Simulation summary

PET-OMat-S (machine-learned potential) predicts that Al₂Ga₃N₃Sb₂ in R3m, No. 160 has a formation energy per atom of -0.27 eV per atom. DFT-r2SCAN gives ScBP₂ in P3̄m1, No. 164 (remark: doubtful: it includes the strain energy of another functional's geometry) a formation energy per atom of -0.48 eV per atom. DFT-PBE gives rock-salt TiN in Fm3̄m, No. 225 a formation energy per atom of -1.74 eV per atom. As measured, it has a formation enthalpy of -338.1 kJ/mol (298 K). DFT-PBE gives V₂CO in P4/mmm, No. 123 (remark: not the ground state) a formation energy per atom of -1.02 eV per atom.